First-principles data

1. NiAs-type scandium monotelluride in No. 194, biaxial ε_∥ = -1.5%, (10-10) plane: DFT (LDA) calculated band gap 0.00 eV
2. AgCu2Al3 in P-3m1: DFT-r2SCAN calculated band gap 0.00 eV
3. Co2Ru3 in No. 139, +1.2% strain applied along the [001] axis: HSEsol calculated band gap 0.00 eV
4. high-pressure clinoenstatite (MgSiO3) in C2/c, +2% biaxial strain in the (100) plane: DFT-HSE06 calculated band gap 6.44 eV [lab value: unstrained MgSiO3 (enstatite, Pbca): band gap = 8.8 eV (300 K, normal-incidence specular reflectance)]
5. scheelite-type calcium molybdate: DFT-HSE06 calculated band gap 4.68 eV [lab value: band gap = 3.87 eV (powder, optical band gap)]
6. Ni3V in No. 194: MGGAC calculated band gap 0.00 eV
7. Co2Ru2NbAl in No. 44: DFT-HSE06 calculated band gap 0.00 eV
8. Nb2CaSe6 in No. 12: PBEsol0 calculated band gap 1.75 eV
9. Si5C3 in No. 115, at a pressure of 3 GPa: TPSS calculated band gap 0.00 eV
10. ReSTe in No. 216: mBJ calculated band gap 0.29 eV
11. WSc6O12 in No. 148, at a pressure of 1.5 GPa: LAK calculated band gap 3.60 eV
12. Ca3V2O7 in I4/mmm: SOGGA11 calculated band gap 0.00 eV
13. C13H6Cl2N3O2 in No. 14, under biaxial strain of -4.5% in the (001) plane, other dimensions fixed: HSE06+D3 calculated band gap 1.26 eV
14. Ni3Co2Si10 in No. 71: DFT (LDA) calculated band gap 0.00 eV
15. C3H5NS2 in No. 2, at a pressure of 6 GPa: DFT-r2SCAN calculated band gap 2.60 eV
16. In2Au6Pd in No. 12: DFT-HSE06 calculated band gap 0.00 eV
17. Cu2Rh5 in No. 71, -2.4% strain applied along the [001] axis: HSE12s calculated band gap 0.00 eV
18. Cs2Ge2Se5 in No. 14: vdW-DF-C09 calculated band gap 1.55 eV
19. NiMnS2O8 in No. 164: mTASK calculated band gap 3.36 eV
20. KRuAlH6 in P312: DFT-HSE06 calculated band gap 3.41 eV
21. KPH in No. 1, +1.5% strain applied along the [100] axis: DFT-PBEsol calculated band gap 1.86 eV
22. Al2Ag2S3Te in No. 5: GW (G0W0@HSE06) calculated band gap 3.03 eV
23. Cd5Hg3S7Se in No. 156: PBE0@PBE calculated band gap 1.60 eV
24. Sn2Ca4S3O5 in No. 6: DFT-HSE06 calculated band gap 1.91 eV
25. Cs2AuBi in Cmcm, +3% biaxial strain in the (100) plane, other dimensions held: DFT-HSE06 calculated band gap 1.09 eV
26. RuIrMnTi in No. 129: PBEsol+DMFT calculated band gap 0.00 eV
27. AlCo2Ta2 in No. 127: MS-B86bl calculated band gap 0.00 eV
28. MnMgSe2 in No. 115, under biaxial strain of +2% in the (001) plane, other dimensions fixed: AM05 calculated band gap 1.08 eV
29. B2 magnesium oxide: DFT-r2SCAN calculated band gap 3.52 eV [lab value: MgO (rock-salt, Fm-3m): band gap = 7.8 eV (approximate)]
30. Ag2SrTe2 in No. 15: GW (G0W0@r2SCAN) calculated band gap 2.04 eV
31. CuAlSSe in I212121: HSEsol calculated band gap 2.57 eV
32. GaInMg5Ca in No. 15: DFT-HSE06 calculated band gap 0.00 eV